First-principles data

| Formula | Space group | Case | Method | Remark | Result | experiment |
|---|---|---|---|---|---|---|
| V2RhC | P63/mmc | - | HSE06 | doubtful: it includes the strain energy of another functional's geometry | E_f -0.62 eV per atom | - |
| Nb-Ni compound NbNi₂ | I4/mmm | (001) face, 15.6 Å film | WC | doubtful: the average over energy may be far from the value at the Fermi level itself, and can even change the other way | N(E) within ~0.2 eV of EF 0.747 states/eV per atom | - |
| Hf-Ir-Pd compound Hf₂IrPd | C2/m | (001) face, 19.9 Å film | PBEsol | - | specific surface energy 2.10 J/m² | - |
| Pt2Se3S | P2/m | - | PET-OMAD-S (machine-learned potential) | doubtful: it includes the strain energy of another functional's geometry | E_f -0.40 eV per atom | - |
| Mg3Ir2RhSn3 | P-62m | neutral Sn vacancy, 27-atom cell, from the pure elements | PBEsol | doubtful | ΔEf 2.33 eV | - |
| Zr2VTe6 | - | neutral Te vacancy (next to 2 V and 1 Zr) in a sheet, 27-atom cell | TM | - | workfunction 4.78 eV | - |
| calcium yttrium sulfide Ca₂Y₃S₆ | C2/m | neutral Ca vacancy, 33-atom cell | r2SCAN | - | mean radial shift ⟨Δr⟩ of the defect's first neighbours (negative if inward) 0.084 Å; max. displacement of host atoms 0.095 Å | - |
| tantalum tin selenide Ta₂Sn₃Se₁₀ | P3̄m1 | neutral interstitial Li, 45-atom cell | r2SCAN+D3(BJ) | - | N(E) within ~0.4 eV of EF 0.340 states/eV per atom | - |
| magnesium palladium antimonide Mg₃Pd₄Sb | R3̄m | - | r2SCAN | - | N(E) within ~0.4 eV of EF 0.287 states/eV per atom | - |
| barium platinum gallium germanide Ba₂Pt₆GaGe | R3̄m | neutral Pt self-interstitial, 30-atom cell, from the pure elements | PBEsol | - | ΔEf 1.00 eV | - |
| Mn-Ni compound MnNi₃ | P6₃/mmc | (0001) face, 4.0 Å film | PET-OMat-S (machine-learned potential) | - | specific surface energy 1.94 J/m² | - |
| RhAl8 | I4/mmm | (001) surface, 7.9 Å film | rev-vdW-DF2 | doubtful: it includes the strain energy of another functional's geometry | specific surface energy 1.18 J/m² | - |
| Y3Sc7 | C2/m | (010) surface, 7.0 Å film | PBEsol | - | N(E) within ~0.2 eV of EF 2.418 states/eV per atom | - |
| KSrBr3 | R-3 | neutral Br vacancy, 30-atom cell, from the pure elements | PBEsol | - | ΔEf 4.16 eV | - |
| barium calcium antimonide BaCaSb | P4/nmm | (100) face, 9.9 Å film | LDA | - | workfunction 2.83 eV | - |
| Mg-Zr-In compound MgZr₂In | P4/mmm | substitutional Zn on the Mg site, 1 in 8 | r2SCAN | - | N(E) within ~0.4 eV of EF 0.771 states/eV per atom | - |
| scandium indium nitride ScInN₂ | Pmc2₁ | - | PBEsol | - | compression modulus 139 GPa | - |
| cubic BZO | - | substitutional Bi on the Ba site, 1 in 8 | LDA | - | calculated widest band gap in the vicinity of the Fermi level 3.184 eV; calculated HOMO-LUMO gap 0.000 eV | undoped BaZrO3 (Pm-3m): band gap = 5.1 eV (powder, UV-vis diffuse reflectance) |
| Ru-Ir-Zn compound Ru₂Ir₃Zn | P4/mmm | (110) face, 7.6 Å film | r2SCAN | - | ⟨dNN⟩ 2.579 Å; film thickness measured between the outermost atomic centers 6.173 Å; separation of the closest pair of atoms 2.567 Å | - |
| Hf2Co2Zn | - | (010) film, about 10 Å thick (on the ordered crystal's own axes), with Fe for the outermost Co | PBEsol | - | workfunction 4.10 eV | - |
| lanthanum bismuth aluminum oxide LaBiAl₂O₆ | Imm2 | substitutional Si on the Bi site, 1 in 4 | DD-RSH-CAM | doubtful | calculated widest band gap in the vicinity of the Fermi level 2.893 eV | - |
| (100) GeSiC surface | I4̄m2 | 10.0 Å film | r2SCAN | - | ⟨dNN⟩ 1.979 Å; film thickness measured between the outermost atomic centers 9.621 Å; separation of the closest pair of atoms 1.828 Å | - |
| magnesium cadmium sulfide MgCd₄S₅ | R3m | (112̄0) face, 8.2 Å film | PBEsol | - | specific surface energy 0.46 J/m² | - |
| wurtz-stannite MgCu₂SiS₄ | - | substitutional Te on the Mg site, 1 in 4 | HSE06 | - | calculated widest band gap in the vicinity of the Fermi level 1.975 eV; calculated HOMO-LUMO gap 1.975 eV | undoped MgCu2SiS4 (Pmn21): band gap = 3.2 eV (powder, UV/Vis/NIR diffuse reflectance) |
| Mg-Zr-Pd compound Mg₃ZrPd₄ | P4/mmm | - | LDA | - | N(E) within ~0.4 eV of EF 0.510 states/eV per atom | - |
| titanium tantalum carbide Ti₃TaC | C2/m | substitutional P on the C site, 1 in 6 | r2SCAN | - | N(E) within ~0.4 eV of EF 0.941 states/eV per atom | - |
| CoAg2Cu2 | Fmmm | - | PBEsol+SOC | - | N(E) within ~0.4 eV of EF 0.705 states/eV per atom; highest spin magnetic moment among all atomic sites 1.500 Bohr magnetons; magnitude of the largest atomic orbital magnetic moment 0.109 Bohr magnetons | - |
| gamma-gallium(II) selenide | - | substitutional Au on the Se site (site 2 of 2), 1 in 14 | HSE06+D3(BJ) | - | calculated widest band gap in the vicinity of the Fermi level 1.072 eV; calculated HOMO-LUMO gap 0.000 eV | undoped GaSe (R3m): band gap = 2.01 eV (295 K, photoluminescence peak) |
| MnNiSTe | R3m | nanosheet, 3 layers | LDA | doubtful | workfunction 4.90 eV | - |
| La5Sn3Cl | P63/mcm | Se substituting for Cl, 1 in 4 | vdW-DF3-opt1 | - | N(E) within ~0.4 eV of EF 0.807 states/eV per atom | - |
| Ti-Mo-Cu compound Ti₆MoCu | I4/mmm | neutral Mo vacancy, 32-atom cell, from the pure elements | r2SCAN+SOC | doubtful: it includes the strain energy of another functional's geometry | ΔEf 1.23 eV | - |
| silver indium antimonide Ag₆InSb | P4/mmm | substitutional Au on the Ag site (next to 8 Ag, 2 In and 2 Sb), 1 in 24 | PBEsol | - | N(E) within ~0.4 eV of EF 0.272 states/eV per atom | - |